Calculated properties

r²SCAN predicts that a P substitutional on Te (site 1 of 3) in Mg$_{2}$CdTe$_{3}$ [Cc, #9] (substitution level 1/18) has a computed widest gap near the Fermi level of 2.360 eV and a computed gap between filled and empty levels of 0.000 eV. PBE0-1/3 gives a neutral Se vacancy (site 3 of 3) in PdSe$_{6}$Cl$_{2}$ [P2$_{1}$/c, #14] (calculated in a cell of 36 atoms) a computed widest gap near the Fermi level of 2.835 eV and a computed gap between filled and empty levels of 2.835 eV. DD-r2SCANH gives Lu substituting for Nb in fergusonite LaNbO4 [C2/c] (1 in 4) a computed widest gap near the Fermi level of 3.017 eV, a computed gap between filled and empty levels of 2.874 eV, a net spin moment of the cell of 2 μB and a largest spin moment on one atom of 0.847 μB. Experiment gives LaNbO4 (C2/c) an optical gap of 4.35 eV (from a fit that allows for excitons, at an unstated temperature, by diffuse reflectance, on a powder). HSE gives In$_{5}$Ga$_{3}$P$_{8}$ [Cm, #8] a computed widest gap near the Fermi level of 1.676 eV and a computed gap between filled and empty levels of 1.676 eV. LC-ωPBE gives an In substitutional on Mg in MgV$_{2}$O$_{6}$ [C2/c, #15] (substitution level 1/4) a computed widest gap near the Fermi level of 4.746 eV, a net spin moment of the cell of 1 μB and a largest spin moment on one atom of 0.358 μB. DFT-LDA predicts that pseudobrookite MgTi$_{2}$O$_{5}$ has a computed widest gap near the Fermi level of 2.782 eV and a computed gap between filled and empty levels of 2.782 eV. When MgTi2O5 (Cmcm) is measured, the band gap is 3.4 eV (pseudobrookite). TPSSh gives Cd2Zn4SSe5 [Cm] a computed widest gap near the Fermi level of 1.797 eV and a computed gap between filled and empty levels of 1.797 eV. CAM-B3LYP gives a Se substitutional on Te (next to 4 Y) in SrY$_{2}$Te$_{4}$ [Cmcm, #63] (substitution level 1/16) a computed widest gap near the Fermi level of 4.325 eV and a computed gap between filled and empty levels of 4.325 eV.